formula & system & lab value & functional & DFT+U+V bandgap E$_{g}$ (PBEsol functional) [eV] \\
\hline
spinel ZnCo$_{2}$O$_{4}$ & element: Co & ZnCo2O4 (Fd-3m): band gap = 1.3 eV (film, x-ray photoemission and absorption with optical spectroscopy) & PBEsol+U+V (U and V by linear response) & 3.40 \\